When Ge3SiO8 (space group P2/m) ((100)-plane biaxial strain: +2%) is calculated with DFT-r2SCAN, the longest distance from Si to its first shell of neighbours is 1.838 Å and the strain normal to the (100) plane is -2.012 %.
We ran GFN1-xTB (tight binding) on Ge9Si (space group R3m) ((0001)-plane biaxial strain: -1.2%) and found that its energy relative to the unstrained cell is 3.123 meV/atom and its mean in-plane stress, positive in tension is -1.757 GPa.
We ran DFT-PBEsol on La2PtAu (space group Amm2) (+1.2% shear strain between [010] and [100]) and found that its mean distance to the nearest neighbour is 3.040 Å, its shortest distance from Pt to its first shell of neighbours is 3.033 Å and its longest distance from Pt to its first shell of neighbours is 3.235 Å.
Measurements on AlN (P63mc) find a volume of 10.43 Å³/atom (diffraction). When AlN is calculated with vdW-DF-cx, the volume is 10.5 Å³ per atom.
Experiment gives unstrained HfSiO4 (I41/amd) a highest zone-centre phonon of 1022 cm⁻¹ (powder, Raman spectroscopy). We ran DFT-PBEsol on HfSiO4 (space group P-6m2) ((0001)-plane biaxial strain: -3%) (remark: without LO-TO splitting) and found that its top optical phonon is 1189 cm⁻¹.
When Fe4RhCo3 (space group P4/mmm) is calculated with DFT-r2SCAN, the density of states within about 0.2 eV of the Fermi level is 0.512 states/eV per atom, the spin polarisation near the Fermi level is -49.42 % and the largest spin moment on one atom is 3.093 μB.
Measurements on Nd2NiO4 (I4/mmm) at ambient pressure find a volume of 12.96 Å³/atom (diffraction). When Nd2NiO4 (space group I4/mmm) (under an applied pressure of 9 GPa) is calculated with DFT-PBE (remark: not the ground state), the volume is 12.1 Å³ per atom.
We ran DFT-PBE on InGaTe2 (space group I222) (+2% uniaxial deformation along [100]) and found that its energy relative to the unstrained cell is 1.725 meV/atom and its uniaxial stress, positive in tension is 0.962 GPa.
When BaPb2P2 (space group P-3m1) is calculated with DFT-r2SCAN, the lowest optical phonon at the zone centre (negative if imaginary) is 40.92 cm⁻¹.
When ZrNbN2 (space group P-6m2) ((0001)-plane biaxial strain: -0.5%) is calculated with DFT-PBEsol, the volume is 11.0 Å³ per atom.
We ran DFT-r2SCAN on Mg3CdO4 (space group Pm-3m) ((001)-plane biaxial strain: -2%) and found that its energy relative to the unstrained cell is 9.034 meV/atom and its mean in-plane stress, positive in tension is -6.787 GPa.
We ran PET-OMat-S (machine-learned potential) on HfTi7Si8 (space group Pm) and found that its lowest optical phonon at the zone centre (negative if imaginary) is 120.3 cm⁻¹.